Simulation summary

| formula | space group | system | functional | remark | result | lab value |
|---|---|---|---|---|---|---|
| Ca$_2$V$_3$O$_8$ (calcium vanadium oxide) | C2/m | +1.5% biaxial strain parallel to (001) | HISS | - | total magnetic moment per atom 0.2 μ_B/atom | - |
| Hf$_3$Mo$_2$C$_2$N$_3$ | R3m | - | PBEsol | - | atomic volume 11 Å3/atom | - |
| C2Cl3N | Cmc21 | at 3 GPa | LDA | - | conduction-band effective mass 0.86 m₀ | - |
| intermetallic TiNb$_2$Ga$_3$ | Cmmm | - | PBEsol | - | atomic volume 16 Å3/atom | - |
| K2UO4 | I4/mmm | - | PBEsol | without LO-TO splitting | ω$_{max}$(Γ) 684 cm^-1 | - |
| CeRuSbO | P4/nmm | - | MACE-MPA-0 (machine-learned potential) | - | C$_{44}$ 64.11 GPa; VRH Poisson's ratio 0.279; polycrystalline P-wave velocity 4.481 km s⁻¹; isotropic aggregate V$_S$ 2.483 km s⁻¹; Debye temperature derived from elastic moduli 310.0 K | - |
| CSe$_2$ | Pnma | at 4 GPa | HSE06+D3 | - | lattice parameter a 8.274 angstrom; length of lattice vector b 6.140 angstrom; lattice constant c 5.455 angstrom; density 4.074 g/cc; nearest-neighbor distance averaged over all atoms 1.684 angstrom; shortest C nearest-neighbour distance 1.684 angstrom | - |
| W$_2$VS$_3$Se$_3$ | Cm | -1.5% biaxial strain parallel to (100) | PBEsol+DMFT | - | largest paramagnetic-state d-shell local moment at long times 0.341 Bohr magnetons; maximum short-time (τ = 0) d-shell moment 1.814 Bohr magnetons; quasiparticle mass enhancement 1/Z 1.230 | - |
| intermetallic PdNiIn$_4$ | P4/mmm | - | WC | - | density of electronic states g(E) within roughly 0.2 eV on either side of the Fermi level 0.448 states/eV per atom | - |
| high-temperature hexagonal BaAl$_2$O$_4$ | - | -1.2% [0001] uniaxial strain | HSE06 | - | lattice parameter a 5.224 angstrom; lattice constant c 8.781 angstrom; density 4.086 g/cc; nearest-neighbor distance averaged over all atoms 1.902 angstrom; shortest Ba nearest-neighbour distance 2.872 angstrom; first-shell Ba bond distance (max.) 3.016 angstrom | unstrained BaAl2O4 (P63): density = 3.99 g/cm³; unstrained BaAl2O4 (P6322): a = 5.227, c = 8.802 Å (diffraction) |
| ScInSi2 | P-3m1 | on the lattice of ScAlSi2 | HSE06 | - | theoretical energy band gap 0.0 eV | - |
| intermetallic FeCo$_3$Pd | P$\bar{1}$ | uniaxial [010] strain of +1.5%, laterally clamped | r2SCAN | - | density of electronic states g(E) within roughly 0.4 eV on either side of the Fermi level 0.799 states/eV per atom; DOS spin polarization near E$_F$ -68.65 %; largest local magnetic moment (spin contribution) 2.991 Bohr magnetons | - |
| Sn$_2$Cr$_3$Te$_8$ (tin chromium telluride) | C2/m | - | MACE-MPA-0 (machine-learned potential) | - | bulk elastic modulus 25 GPa | - |
| intermetallic MgPt$_2$ | Pnma | - | HSE06 | without LO-TO splitting | ω$_{max}$(Γ) 303 cm^-1 | - |
| Sc$_2$BiSbTe$_6$ | Cm | - | r2SCAN+D3(BJ) | - | mean first-shell distance at the Te site 3.035 angstrom | - |
| HfTeHI | R3m | - | rVV10 | - | atomic volume 23 Å3/atom | - |
| intermetallic VPtAl | P6$_3$/mmc | FM state | LDA | doubtful | total magnetic moment per atom 0.0 μ_B/atom | - |
| LiSb$_3$O$_4$F$_2$ | Amm2 | - | B1WC | - | theoretical energy band gap 3.6 eV | - |
| Mg$_2$HfZrRh$_2$Ga$_2$ | P$\bar{4}$m2 | P$\bar{4}$m2 chemical order, 67% hetero-pairs | PBEsol | - | density of electronic states g(E) within roughly 0.4 eV on either side of the Fermi level 0.542 states/eV per atom; ΔE relative to the P$\bar{4}$m2 ordered structure (100% unlike pairs) 49.76 meV per atom | - |
| Ag$_2$HgSnS$_2$Se$_2$ | Cm | - | HSE06 | - | strong-absorption edge at α = 10 × 10⁴ cm⁻¹ 2.021 eV; reflectance R at λ = 589 nm 26.52 %; n(589 nm) 3.019; n(193 nm) 2.258; absorption index k at 193 nm 1.382 | - |
| Nb$_2$Mo$_2$CN$_3$ | P3m1 | -2.4% [0001] uniaxial strain | BLYP | - | density of electronic states g(E) within roughly 0.2 eV on either side of the Fermi level 0.457 states/eV per atom | - |
| Pd$_3$Ni$_3$Ag$_2$AuGa$_6$ | R3 | - | PBEsol | - | E$_{form}$ -0.3 eV/atom | - |
| intermetallic LaPdCuCd | R3m | - | r2SCAN+SOC | - | density of electronic states g(E) within roughly 0.2 eV on either side of the Fermi level 0.531 states/eV per atom; mean carrier speed at the Fermi energy 5.276 10⁵ m/s | - |
| NpSi$_2$ (neptunium silicide) | C2/c | +3.6% [010] uniaxial strain | PBEsol | - | atomic volume 18 Å3/atom | - |